Simulation summary

Crystal & Symmetry & System & Theory & Remark & Highest optical phonon frequency at Γ [cm⁻¹] & experiment \\
\hline
GaCaLiAs₂ & P3m1 & -2.4% biaxial strain in the (0001) plane & SevenNet-l3i5+D3(BJ) (machine-learned potential) & without LO-TO splitting & 388 & - \\
GaIn₃SbP₃ & R3m & -1.5% biaxial strain in the (0001) plane, other dimensions held & DFT-LDA & without LO-TO splitting & 327 & - \\
IrNiSi4 & R-3m & - & PET-OMat-S (machine-learned potential) & without LO-TO splitting & 389 & - \\
B2 InY & Pm-3m & on the lattice of MgY & optB88-vdW & without LO-TO splitting & 114 & - \\
Ge₇C & P4̄3m & - & PET-MAD-S 1.6 (machine-learned potential) & without LO-TO splitting & 512 & - \\
zinc-blende GaAs & F-43m & - & PBE+SOC & without LO-TO splitting & 244 & highest zone-centre phonon 269 cm⁻¹ (far-infrared ellipsometry) \\
NbLaBa₂O₆ & C2/m & -3.6% biaxial strain in the (001) plane & PET-OMAD-S (machine-learned potential) & without LO-TO splitting & 740 & - \\
zirconium diselenide (ZrSe₂) & P3̄m1 & - & DFT-LDA & without LO-TO splitting & 251 & - \\
MoPt2-type Pt₂V & Immm & - & DFT (r2SCAN) & without LO-TO splitting & 230 & - \\
SnSiGe₂O₈ & P2/m & +3.38% shear strain between [001] and [010] & PET-MAD-S 1.6 (machine-learned potential) & without LO-TO splitting & 873 & - \\
NbZrSr₂O₆ & P4/mmm & - & MACE-MPA-0 (machine-learned potential) & without LO-TO splitting & 653 & - \\
HfSiO4 & F-43m & -3.6% uniaxial strain along [111] & DFT (PBEsol) & without LO-TO splitting & 1087 & unstrained HfSiO4 (I41/amd): highest zone-centre phonon 1018 cm⁻¹ (Raman spectroscopy) \\